Simulation summary

Formula & Space group & Theory & Calculated VBM–CBM gap [eV] & expt. \\
\hline
NbGe2 & Fddd & hybrid DFT (HSE06) & 0.0 & NbGe2 (P6222): band gap 0 eV (a metal, no gap) \\